First-principles data

Formula, Space group, System, experiment, Functional, "Computed direct gap E_g,dir [eV]"
ordered In0.5Al0.5P, R3m, under biaxial strain of +3% in the (11-20) plane, "In0.5Al0.5P (alloy, F-43m): smallest direct gap 2.69 eV (film, 5 K)", DFT-HSE06, 1.696
ScCuOSe, P4/nmm, in the unit cell of ScCuOS, -, DFT (LDA), 1.514